[r²SCAN] Pb₃SnTi₂O₉ (lead tin titanium oxide) [Cmmm], under an applied pressure of 4.5 GPa: mean atomic volume = 12 Å³/atom
[PBE+U] FeMn₂Pb₂O₈ (iron manganese lead oxide) [P2₁/m]: mean atomic volume = 15 Å³/atom
[PBE+D3(BJ)] H4CaMgO4 [C2/m]: average of the 6 shortest interatomic distances from the Ca site = 2.326 angstrom
[r²SCAN] ZrTiGe₂Si₂ [C2], +3% (001) biaxial strain, out-of-plane dimension fixed: computed band gap = 0.0 eV
[PET-OMat-S (machine-learned potential)] beta-PbO₂, -0.8% uniaxial deformation along [110]: min. optical phonon freq. at Γ (imag. as negative) = -132.0 cm-1
[GGA-PBE] GeSiO₄ [Pmn2₁], (001) in-plane biaxial strain of +0.8%: harmonic mean of the directional hole effective masses = 1.354 m0
[GGA-PBEsol] Fe-Co compound Fe₄Co [R3̄m], (0001) in-plane biaxial strain of -1.2% (remark: doubtful): density of states within about 0.2 eV of the Fermi energy = 1.603 states/eV per atom, strain energy = 6.848 meV atom⁻¹, mean in-plane stress (negative in compression) = -9.432 GPa
[rigid-ion Morse (force field)] Ba₂ZrSnO₆ (barium zirconium tin oxide) [P4/mmm], +2% uniaxial deformation along [110]: strain energy = 4.446 meV atom⁻¹, applied uniaxial stress (σ > 0 for tension) = 4.792 GPa
[rev-vdW-DF2] MgCdPb₂O₄ (magnesium cadmium lead oxide) [P4mm]: mean atomic volume = 18 Å³/atom
[SevenNet-l3i5 (machine-learned potential)] Mg₃PAs [Pmm2], (010) in-plane biaxial strain of -1.5%: strain energy = 3.748 meV atom⁻¹, mean in-plane stress (negative in compression) = -1.748 GPa
[r²SCAN] GeSn3O4 [Pmm2], at 4.5 GPa: density of states within about 0.2 eV of the Fermi energy = 0.046 states/eV per atom
[rSCAN] Ta₂Ti₂CN₃ [Pmm2]: density of states within about 0.2 eV of the Fermi energy = 0.386 states/eV per atom
[GGA-PBEsol] PbCdSe2 [R3m], at 4 GPa: lattice parameter a = 4.159 angstrom, lattice parameter c = 24.04 angstrom, ρ_calc = 6.605 g/cm^3, avg. NN distance r_NN = 2.639 angstrom, shortest Se–neighbor distance in the first coordination shell = 2.566 angstrom, maximum distance from Se to its first-shell neighbors = 2.810 angstrom
[GGA-PBEsol] KRu4O8 [I4/m], +1% uniaxial strain along [001]: density of states within about 0.4 eV of the Fermi energy = 0.682 states/eV per atom
[rSCAN] L12 Ni₃Pt [Pm3̄m]: density of states within about 0.2 eV of the Fermi energy = 1.264 states/eV per atom, avg. Fermi velocity v_F = 2.904 10⁵ m/s, spin polarization near the Fermi level = -75.70 %, largest atomic spin magnetic moment = 0.837 Bohr magnetons
[PET-OMat-S (machine-learned potential)] VNbN₂ (vanadium niobium nitride) [P6₃/mmc]: ΔE_f = -1.0 eV/atom
[DFT-LDA] In₂GaPAs₂ [Cm], (001) in-plane biaxial strain of -2%: mean atomic volume = 24 Å³/atom
[GGA-PBE] Ta-Fe-Pt-Ni compound TaFePtNi [P4mm]: ρ_calc = 14.39 g/cm^3, avg. NN distance r_NN = 2.614 angstrom, lattice parameter a = 2.770 angstrom, lattice parameter c = 7.381 angstrom, average of the 12 shortest interatomic distances from the Ta site = 2.770 angstrom
[r²SCAN] Ge₅Si₃ [P3m1], -1.2% uniaxial deformation along [0001]: mean atomic volume = 22 Å³/atom
[DFT-LDA] Mn₃Ge (manganese germanide) [P6₃/mmc]: density of states within about 0.2 eV of the Fermi energy = 1.451 states/eV per atom, spin polarization near the Fermi level = 52.75 %, largest atomic spin magnetic moment = 1.231 Bohr magnetons [observed: ordered moment 2 μB (hexagonal, for Mn, neutron diffraction)]
[optB88-vdW] NaYZr₂O₆ (sodium yttrium zirconium oxide) [Amm2], Amm2 symmetry before relaxation: computed minimum direct band gap = 3.923 eV
[revPBE] Li₃CoF₆ (lithium cobalt fluoride) [R3̄] (remark: doubtful): density of states within about 0.4 eV of the Fermi energy = 0.433 states/eV per atom, spin polarization near the Fermi level = -75.35 %
[PET-MAD-S 1.6 (machine-learned potential)] Zr2CN [P4/mmm], +1.5% uniaxial strain along [100]: min. optical phonon freq. at Γ (imag. as negative) = 187.2 cm-1
[HSE] HfZrS4 [P-3m1], +4.5% biaxial strain in the (0001) plane: computed minimum direct band gap = 1.989 eV
[r²SCAN] γ-PtBi₂: mean atomic volume = 27 Å³/atom [observed: PtBi2 (Pa-3): volume 25.09 Å³/atom (diffraction)]
[GGA-PBEsol] TaSnTe4, sheet: avg. NN distance r_NN = 2.805 angstrom, out-of-plane distance between the outermost atoms = 3.478 angstrom, lattice parameter a = 3.715 angstrom, b = 7.328 angstrom, average of the 3 shortest interatomic distances from the Te site = 2.879 angstrom
[SevenNet-l3i5 (machine-learned potential)] InAlAsBi [R3m] (remark: without LO-TO splitting): maximum zone-center phonon frequency (no LO-TO splitting) = 286 cm-1
[PBE+D3(BJ)] MgZnO₂ (magnesium zinc oxide) [Pmma], (100) in-plane biaxial strain of +2% (remark: without LO-TO splitting): maximum zone-center phonon frequency (no LO-TO splitting) = 509 cm-1
[GGA-PBEsol] zinc-blende GaP, (110) in-plane biaxial strain of +2% (remark: without LO-TO splitting): maximum zone-center phonon frequency (no LO-TO splitting) = 349 cm-1 [observed: unstrained GaP (F-43m): highest zone-centre phonon 364.2 cm⁻¹ (far-infrared ellipsometry)]
[GW (G0W0@LDA)] wurtzite AlN [P63mc], +1% uniaxial strain along [0001], other dimensions held: computed band gap = 5.8 eV [observed: unstrained AlN (2H, P63mc): band gap 6.2 eV (300 K)]
[PBE+D3(BJ)] SnSeTe [P3m1]: ΔE_f = -0.2 eV/atom
[GGA-PBE] HfZrSi2O8 [I-4m2]: mean atomic volume = 11 Å³/atom